{"compound": "RaS2", "space_group": "C2/c", "system": "+1.6% biaxial strain in the (001) plane", "method": "HSE06", "remark": "without LO-TO splitting", "ω_max(Γ) [cm^-1]": 491}
{"compound": "Al2 N1 P1", "space_group": "#160", "system": "-2.4% biaxial strain parallel to (0001)", "method": "r2SCAN+rVV10", "strain energy [meV atom⁻¹]": 14.83, "⟨σ_∥⟩ (tension positive) [GPa]": -6.372}
{"compound": "V-Ni-Ga compound VNi2Ga", "space_group": "#123", "method": "HSE06", "theoretical energy gap [eV]": 0.00}
{"compound": "lithium tantalum oxide (LiTa3O8)", "space_group": "#8", "method": "SevenNet-0 (machine-learned potential)", "formation energy from the elements [eV/atom]": -2.78}
{"compound": "tantalum rhodium germanide (TaRhGe)", "space_group": "#216", "method": "PET-OMat-S (machine-learned potential)", "VRH shear modulus G [GPa]": 56.51, "polycrystalline Young's modulus (Hill) [GPa]": 155.0, "C11 [GPa]": 252.1, "C12 [GPa]": 174.6, "C44 [GPa]": 72.80, "Poisson's ratio from the Hill-averaged bulk and shear moduli": 0.371}
{"compound": "strontium molybdenum selenide (SrMoSe4)", "space_group": "#88", "method": "mBJ", "theoretical energy gap [eV]": 0.61}
{"compound": "strontium aluminum phosphide (SrAl2P2)", "space_group": "#194", "method": "r²SCAN", "crystallographic density D_x [g/cm3]": 2.968, "mean NN distance [angstrom]": 2.570, "lattice constant a [angstrom]": 3.900, "c-axis lattice parameter [angstrom]": 17.29, "average distance from the P site to its 3 nearest neighbors [angstrom]": 2.449}
{"compound": "wurtzite CdSe", "space_group": "#186", "system": "+1% biaxial strain parallel to (10-10)", "method": "HSE06", "theoretical energy gap [eV]": 1.49, "expt.": "unstrained CdSe (P63mc): band gap 1.8 eV (0 K)"}
{"compound": "Mo-V compound MoV2", "space_group": "#141", "method": "PET-OMat-S (machine-learned potential)", "maximum zone-centre vibrational frequency of the computational cell [cm^-1]": 437.7}
{"compound": "SiTe", "space_group": "Cmc21", "system": "-3% biaxial strain in the (010) plane", "method": "HSE06+D3(BJ)", "lowest zone-centre optic mode frequency (negative when imaginary) [cm^-1]": 62.84}
{"compound": "Ga2 S1 Se1 Te1", "space_group": "#8", "method": "PET-OMat-S+D3(BJ) (machine-learned potential)", "remark": "without LO-TO splitting", "ω_max(Γ) [cm^-1]": 316}
{"compound": "Ag-Cu-Ni-In compound Ag6CuNiIn4", "space_group": "#8", "method": "HSE06", "formation energy from the elements [eV/atom]": -0.04}
{"compound": "wurtzite MgTe", "space_group": "P63mc", "method": "PBEsol on HSE06 bands + spin-orbit coupling", "hole mobility in the ab plane at 300 K [cm²/(V s)]": 26.75, "μ_h (∥ c, 300 K) [cm²/(V s)]": 30.55, "average μ_h in the strain plane at 300 K [cm²/(V s)]": 26.75, "hole mobility perpendicular to the strained plane at 300 K [cm²/(V s)]": 30.55}
{"compound": "calcium bromide (CaBr3)", "space_group": "#2", "method": "r²SCAN", "crystallographic density D_x [g/cm3]": 3.486, "mean NN distance [angstrom]": 2.763, "lattice constant a [angstrom]": 5.489, "lattice parameter b [angstrom]": 6.864, "c-axis lattice parameter [angstrom]": 7.880, "average distance from the Ca site to its 7 nearest neighbors [angstrom]": 3.086}
{"compound": "aluminum arsenide (AlAs)", "method": "DSH", "theoretical energy gap [eV]": 2.24, "expt.": "band gap 2.16 eV"}
{"compound": "Hf-Zr-Au-Al compound HfZrAu2Al2", "space_group": "#38", "method": "mBEEF", "V/N [Å³/atom]": 18.1}
{"compound": "zirconium niobium carbide (Zr3NbC4)", "space_group": "#65", "method": "r²SCAN", "room-temperature resistivity [μΩ-cm]": 20.0}
{"compound": "Mg2PbSiBi4", "space_group": "I-4", "method": "PBEsol", "lowest zone-centre optic mode frequency (negative when imaginary) [cm^-1]": 11.47}
{"compound": "Cs2 Na2 Po1 Te1", "space_group": "#74", "method": "optB86b-vdW", "theoretical energy gap [eV]": 1.64}
{"compound": "As2 Si1 Zn1", "space_group": "#160", "method": "r²SCAN", "remark": "without LO-TO splitting", "ω_max(Γ) [cm^-1]": 441}
{"compound": "Ga5AlP5As", "space_group": "P3m1", "method": "r²SCAN", "formation energy from the elements [eV/atom]": -0.53}
{"compound": "thallium vanadium fluoride (TlVF6)", "space_group": "#166", "method": "r²SCAN", "formation energy from the elements [eV/atom]": -2.79}
{"compound": "barium calcium arsenide (BaCa8As6)", "space_group": "#148", "method": "PBEsol", "formation energy from the elements [eV/atom]": -1.14}
{"compound": "ordered In0.6Al0.4N", "space_group": "#119", "method": "HSE06", "V/N [Å³/atom]": 13.2}